r2SCAN predicts that Zr3Te [I-4] has a degree of current spin polarization (negative when minority-spin dominated) of 0.0 %, a minimum plasma frequency over all directions of 1.20 eV, a largest principal plasma frequency of 1.44 eV, a bulk resistivity times mean free path, ρ_0λ of 44.4 10⁻¹⁶ Ω m², a ρλ figure of merit along the optimum axis of 40.8 10⁻¹⁶ Ω m² and a ρ × λ (worst-case axis) of 53.8 10⁻¹⁶ Ω m². r²SCAN+rVV10 gives NiSc6Cl10 [P-1, no. 2] a net magnetization of 0.00 μB/atom. r2SCAN predicts that ScAu [Pm-3m, no. 221] has a volume per atom of 19.4 Å³/atom. As measured, it has a volume of 19.14 Å³/atom (diffraction). r²SCAN+rVV10 gives Ag2HgSI2 [Cmc2_1, no. 36] a formation energy per atom of -0.26 eV per atom. r²SCAN+D4 predicts that zirconium nitride fluoride (ZrNF) [P2_1/c, no. 14] has a net magnetization of 0.00 μB/atom. r2SCAN predicts that NbB12 [Fm-3m] has an RMS Fermi velocity v_F,rms of 9.29 10⁵ m/s. HSE06 predicts that zircon-type scandium orthoarsenate has a calculated smallest valence-to-conduction band separation at the same k-point of 6.00 eV. r²SCAN+rVV10 predicts that CsCu4S3 [P4/mmm, no. 123] has a net magnetization of 0.00 μB/atom. PBE predicts that Nb2BiH2Te [R3m, no. 160] has a net magnetization of 0.00 μB/atom. r²SCAN+rVV10 predicts that Cu2ZrOI4 [Immm, no. 71] has a formation energy per atom of -1.04 eV per atom. r2SCAN predicts that Y2Au [Pnma, no. 62] has a net magnetization of 0.00 μB/atom. HSE06 gives RbFeS2 [Immm, no. 71] a calculated smallest valence-to-conduction band separation at the same k-point of 2.60 eV. r²SCAN, for the best-conducting or the mean polarisation gives PbNbS2 [P63/mmc] an energy of the lowest-lying plasmon mode for the most conducting or the mean polarization of 8.91 eV. r2SCAN predicts that BaSi2-type barium digermanide has an electronic dielectric constant of 12.02. r2SCAN predicts that K4Ca3(CO3)5 [P-62m, no. 189] has a formation energy per atom of -2.19 eV per atom. isotropic Eliashberg theory in PBEsol predicts that BaAgAu [P-6m2, no. 187] has a superconducting T_c within the isotropic approximation to Eliashberg theory of 0.0 K.